Computed values

At the r2SCAN, harmonic level, K3BaNb4O12 (space group Im-3m) shows a softest optical mode frequency at the Γ point (r2SCAN, negative for an unstable mode) of 62 cm-1, a largest vibrational wavenumber at the Brillouin-zone centre (r2SCAN, LO shift omitted) of 773 cm-1, a minimum r2SCAN phonon frequency at cell-doubling zone-boundary points (negative if imaginary) of 80 cm-1, a softest unstable phonon frequency calculated with the r2SCAN functional (negative, or 0 if there is none) of 0 cm-1, a highest lattice vibrational frequency from the r2SCAN meta-GGA of 831 cm-1 and an avg. phonon freq. (DFT, r2SCAN) of 313 cm-1.
According to r²SCAN, Rh2O3(II) has a modulus of elasticity in shear of 124 GPa and a modulus of elasticity in tension of 320 GPa.
At the r²SCAN level, Th2CH2 (space group P-3m1) shows a ΔE_f of -0.63 eV per atom.
According to r²SCAN, a F_i center in Sc5TaN6 (space group C2/m) has a binding energy of a single interstitial F atom of 0.76 eV, a volume change on inserting one F atom of 12.6 Å3 and a net cell magnetic moment change ΔM for one added F atom of 0.00 μ_B.
At the r2SCAN+rVV10 level, Bi16Ge16TcTe47 (space group P1) shows a ΔE_f of -0.14 eV per atom.
According to r²SCAN, the (103) surface of TmWC2 (space group Pnma) has a work function Φ of 3.60 eV.
According to r²SCAN, TiCu3 (space group P4/nmm) has an energy cost of the most favourable interchange of two atoms of different species of 0.59 eV.
At the band alignment in G0W0 (on r2SCAN's bands) level, a (0001)-oriented CsK2Ho(PO4)2 surface (space group P-3m1) (remark: 4f levels left out) shows a G0W0 ionization potential of the most stable surface of 7.58 eV and an E_vac − E_CBM (G0W0, most stable face) of -0.85 eV.
In experiments on CsBC2F8 (P21/m), the volume is 15.45 Å³/atom (diffraction). At the r²SCAN level, CsBC2F8 (space group P21/m) shows a cell volume per atom of 15.0 Å³ per atom.
At the r²SCAN level, the (103) surface of BiZr2O2 (space group I4/mmm) shows a work function Φ of 3.52 eV.
According to r2SCAN+rVV10, CuIn3As2Se2 (space group P-4m2) has a modulus of elasticity in shear of 25 GPa and a modulus of elasticity in tension of 67 GPa.
According to r2SCAN+rVV10, WSb7Te16F48 (space group P1) has a magnetic moment of 0.00 μB per atom.
At the r²SCAN level, ScCu2Si2 (space group I4/mmm) shows a ΔE_f of -0.53 eV per atom.
According to r²SCAN, Nb2NiP (space group P21/m) has a bulk modulus K of 226 GPa.
At the r²SCAN level, Ta8Pd40Au16B (space group Pmmm) (non-spin-polarized) shows a cell volume per atom of 15.7 Å³ per atom.
At the a fit to the RPA's screening (on r2SCAN's bands) level, KBe4P3 (space group P4/mmm) shows a range-separation parameter of 1.26 Å⁻¹.
At the PET-MAD, on structures that it relaxed and DFT didn't level, a (100)-oriented ScZr6N8 surface (space group Fm-3m) (remark: on the ScZr2N4 side of (100), O next to Zr, H to N and Zr) shows a H2O dissociation barrier from the adsorbed state, with energies and relaxed structures from a machine-learned interatomic potential of 0.01 eV and an energy of the H2O dissociation transition state, optimised and evaluated with a machine-learned interatomic potential of -1.09 eV.
At the r²SCAN level, Cd5Se4S (space group I-4) shows a magnetic moment of 0.00 μB per atom.
At the r2SCAN+rVV10 level, NaTl(SO4)2 (space group C2/m) shows a magnetic moment of 0.00 μB per atom.
At the HSE06 with spin-orbit coupling where it matters, at 300 K level, Ba4MgSi2N6 (space group Fddd) shows a HSE06 electron DOS mass of 1.54 m_e.
At the r2SCAN+rVV10 level, a neutral S vacancy in NaInS2 (space group R-3m) shows a M_tot(with vacancy) − M_tot(pristine) of 0.00 μ_B.
At the r²SCAN level, Sc2SiS (space group Cmcm) shows a bulk modulus K of 104 GPa.
At the r²SCAN level, Sc6S5 (space group C2/m) (remark: −3.43 eV on another face) shows a r2SCAN adsorption energy difference (OH minus OOH) of -3.804 eV.
At the the RPA on parting layers (on PBEsol's orbitals, with r2SCAN+U+rVV10's spacing and relaxation) level, Ni3Si2O5(OH)4 (space group P31m) shows an ACFDT-RPA exfoliation energy E_exf of 31.2 meV/Å².
According to r²SCAN, La2AgIn8 (space group P4/mmm) has a calculated band gap E_g of 0.00 eV.
According to r2SCAN+rVV10, SbAsSe3 (space group Pnma) has a bulk modulus K of 32 GPa.
At the r²SCAN level, a V_In× center in Sc3InS6 (space group R3) shows a M_tot(with vacancy) − M_tot(pristine) of 0.99 μ_B.
Experimentally, Cr3C2 (Pnma) has a volume of 9.02 Å³/atom (diffraction). According to r²SCAN, Cr3C2 (space group Cmcm) (non-spin-polarized) has a cell volume per atom of 8.8 Å³ per atom.
At the r²SCAN level, a Br_i center in MgCu5 (space group R32) shows a volume change on inserting one Br atom of 38.2 Å3 and a net cell magnetic moment change ΔM for one added Br atom of 0.00 μ_B.
According to r²SCAN, Ti6HgTl (space group Pm-3) has a cell volume per atom of 17.7 Å³ per atom.
According to r²SCAN, Bi2CdO4 (space group P-1) has a magnetic moment of 0.00 μB per atom.
According to HSE, RbInMo2O8 (space group P-3m1) has a calculated band gap E_g of 5.85 eV.